When rhombohedral ordered NiSi0.875Ge0.125 in R3 is calculated with DFT-LDA, the calculated band gap is 0.0 eV.
When tetragonal ordered Mg0.5Hg0.25Zn0.25Se in I-4 is calculated with HSE06 hybrid DFT, the calculated band gap is 2.2 eV.
When Li4Sr4Bi3Sb in I4mm is calculated with HSE12, the calculated band gap is 1.4 eV.
When the (0001) surface of hexagonal CaAu3Zn3 intermetallic in P63/m (10.5 Å film) is calculated with HSEsol, the calculated band gap is 0.0 eV.
We ran BEEF-vdW on the monoclinic ordered Cd0.5Zn0.5GeO3(001) surface in C2/c (5.3 Å film) and found that its calculated band gap is 1.0 eV.
When tetragonal Al2 Po4 Sr1 in I422 is calculated with r2SCAN meta-GGA, the calculated band gap is 1.3 eV.
We ran r2SCAN meta-GGA on the (100) surface of Ta4AlSi in I422 (6.2 Å film) and found that its calculated band gap is 0.0 eV.
We ran r2SCAN meta-GGA on the (110) surface of cubic Sr2Rh intermetallic in Fm-3m (10.2 Å film) and found that its calculated band gap is 0.0 eV.
We ran GW (G₀W₀@PBE) on Cd3Zn3TeS3Se2 in Cm and found that its calculated band gap is 1.5 eV.
When the (010) surface of monoclinic La3Co2Ni4 intermetallic in C2/m (4.0 Å film) is calculated with PBEsol+DMFT, the calculated band gap is 0.0 eV.
When the (001) surface of orthorhombic Sr8MgIn2 intermetallic in Immm (16.1 Å film) is calculated with DFT (PBEsol), the calculated band gap is 0.0 eV.
We ran HSE03 on the (110) surface of La3ScZn4 in P4/mmm (9.8 Å film) and found that its calculated band gap is 0.0 eV.
When a sheet of orthorhombic C2N2H5Cl in Cmc21 (1 layer) is calculated with evGW0@r2SCAN (remark: doubtful), the calculated band gap is 10.1 eV.
We ran DFT (PBEsol) on the (001) surface of orthorhombic MgScGa intermetallic in Pnma (12.5 Å film) and found that its calculated band gap is 0.0 eV.
When the (100) surface of PdAl3 in Pnma (13.4 Å film) is calculated with DFT (PBEsol), the calculated band gap is 0.0 eV.
We ran DFT (PBEsol) on tetragonal Ru4IrNiAl4 intermetallic in P4mm and found that its calculated band gap is 0.0 eV.
When pyrite-type palladium diselenide is calculated with HSE06 hybrid DFT, the calculated band gap is 0.0 eV. In experiments on PdSe2 (Pbca), the band gap is 0.4 eV (powder, resistivity).
We ran HSE06 hybrid DFT on the orthorhombic copper germanium sulfide(010) surface in Imm2 (22.1 Å film) and found that its calculated band gap is 0.7 eV. When bulk Cu2GeS3 (Cc) is measured, the band gap is 1.59 eV (exciton photoluminescence).
We ran HSE06 hybrid DFT on monoclinic titanium niobium silicide TiNbSi4 in C2/m and found that its calculated band gap is 0.0 eV.
When Ca2LaAg2Al7 in R-3m is calculated with HSE06 hybrid DFT, the calculated band gap is 0.0 eV.
When the (100) surface of HfAsP in P4/nmm (14.3 Å film) is calculated with r2SCAN+SOC, the calculated band gap is 0.0 eV.
When the (110) surface of Co3Zn in P4/mmm (8.9 Å film) is calculated with DFT-LDA, the calculated band gap is 0.0 eV.
When monoclinic Cd5 Mg1 S2 Se4 in Cm is calculated with HSE06 hybrid DFT, the calculated band gap is 1.9 eV.
When the (100) surface of tetragonal Ti2Bi intermetallic in I4/mmm (6.1 Å film) is calculated with HISS, the calculated band gap is 0.0 eV.